Formula, Space group, Case, Theory, Remark, Result, lab value
smithsonite (zinc carbonate), R3̄c, -, PBE+D3(BJ), -, hole mass (harmonic mean over directions) 1.675 m_e, -
trigonal BeS₂Zn, P3m1, -, PBEsol+D3(BJ), -, hole mass (harmonic mean over directions) 0.543 m_e, -
2H-aluminum nitride, -, "ε_[112̄0] = +2%, uniaxial", mBJ, -, hole mass (harmonic mean over directions) 0.744 m_e, -
antifluorite sodium sulfide, Fm3̄m, -, mBJ, doubtful, hole mass (harmonic mean over directions) 1.944 m_e, -
chalcopyrite silver aluminum telluride, -, -, PBE, -, hole mass (harmonic mean over directions) 0.241 m_e, -
tetragonal silicon disulfide (SiS₂), P4₁2₁2, -, r2SCAN, -, hole mass (harmonic mean over directions) 0.697 m_e, -
trigonal ordered Ga₀.₅Al₀.₅N, P3m1, "under biaxial strain of +2% in the (112̄0) plane, other dimensions fixed", PBEsol, -, "hole mass (harmonic mean over directions) 0.550 m_e; energy relative to the unstrained cell 11.89 meV/atom; mean in-plane stress, positive in tension 8.732 GPa", -
tetragonal HINa₂, P4/mmm, -, PBE, -, hole mass (harmonic mean over directions) 1.317 m_e, -
trigonal GaN₃ScY, P3m1, "under biaxial strain of -2.25% in the (0001) plane, other dimensions fixed", mBJ, -, hole mass (harmonic mean over directions) 0.764 m_e, -
tetragonal AlN₃Sc₂, I4/mmm, "ε_[001] = +4.5%, uniaxial", TASK, -, hole mass (harmonic mean over directions) 0.197 m_e, -
C, Fd-3m, -0.8% uniaxial strain along [001], PBE+D2, -, "hole mass (harmonic mean over directions) 0.339 m_e; energy relative to the unstrained cell 1.203 meV/atom; uniaxial stress, positive in tension -8.405 GPa", "unstrained C (diamond, Fd-3m): hole mass 1.1 m_e (300 K)"
rhombohedral CuO₂Y, R3̄m, keeping the LaCuO₂ lattice, PBE, -, hole mass (harmonic mean over directions) 1.789 m_e, -
CaZn2O3, I4/mmm, -, AM05, doubtful, hole mass (harmonic mean over directions) 0.959 m_e, -
cubic rubidium telluride (Rb₂Te), Fm3̄m, keeping the Rb₂Se lattice, PBE, doubtful, hole mass (harmonic mean over directions) 1.869 m_e, -
Cu2O, Pn-3m, -0.5% biaxial strain in the (001) plane, RPBE, -, hole mass (harmonic mean over directions) 0.362 m_e, unstrained Cu2O (Pn-3m): hole mass 0.7 m_e
tetragonal BeLiSb, P4/nmm, -, AM05, -, hole mass (harmonic mean over directions) 0.224 m_e, -
tetragonal Ga₂N₄ScY, P4mm, -, LDA, doubtful, hole mass (harmonic mean over directions) 0.391 m_e, -
tetragonal Al₂GaN₄Sc, P4mm, -, PBE, -, hole mass (harmonic mean over directions) 0.316 m_e, -
tetragonal BInN₂, P4̄m2, -, r2SCAN, -, hole mass (harmonic mean over directions) 0.345 m_e, -
trigonal BeCdSSe, P3m1, "under biaxial strain of -2.25% in the (0001) plane, other dimensions fixed", revPBE, -, hole mass (harmonic mean over directions) 0.384 m_e, -
tetragonal ordered Mg₀.₅Hg₀.₅S, P4̄m2, -, RPBE+SOC, -, hole mass (harmonic mean over directions) 0.407 m_e, -
tetragonal AlB₂N₂P, I4̄m2, -, LDA, -, hole mass (harmonic mean over directions) 0.373 m_e, -
HfSiC2, R3m, -, PBE+SOC, -, hole mass (harmonic mean over directions) 1.119 m_e, -
cubic thallium hexafluorosilicate (Tl₂SiF₆), Fm3̄m, -, PBEsol, -, hole mass (harmonic mean over directions) 1.109 m_e; shear modulus (Hill average) 6.22 GPa; Young's modulus (Hill average) 17.23 GPa; elastic constant C11 33.64 GPa; elastic constant C12 20.40 GPa, -
zinc-blende CdS, F-43m, "-2.25% biaxial strain in the (111) plane, other dimensions held", GLLB-SC, -, hole mass (harmonic mean over directions) 0.393 m_e, unstrained CdS (phase not stated): hole mass 0.8 m_e (weighted average)
rock-salt NaF, Fm-3m, at 1.5 GPa, PBEsol, -, hole mass (harmonic mean over directions) 2.327 m_e, -
rhombohedral ordered AlSe₀.₅S₀.₅, R3m, -, LDA, -, hole mass (harmonic mean over directions) 0.464 m_e; shear modulus (Hill average) 20.51 GPa; Young's modulus (Hill average) 51.12 GPa; elastic constant C11 109.5 GPa; elastic constant C12 28.14 GPa, -
half-Heusler titanium cobalt antimonide, F4̄3m, -, WC, doubtful, hole mass (harmonic mean over directions) 0.759 m_e, "hole mass 1.9 m_e (half-Heusler C1b, single crystal, heavy holes, ARPES)"
Cs4HF3, Pm-3m, -, WC, -, hole mass (harmonic mean over directions) 0.545 m_e, -
tetragonal ordered Sc₀.₅In₀.₅N, I4̄2d, -, LDA, -, hole mass (harmonic mean over directions) 1.644 m_e, -
cubic cesium auride (CsAu), Pm3̄m, "-3.6% uniaxial deformation along [001], cell otherwise fixed", r2SCAN, -, hole mass (harmonic mean over directions) 0.162 m_e, -
beta-lithium antimonide, -, -, GLLB-SC, -, hole mass (harmonic mean over directions) 0.313 m_e, -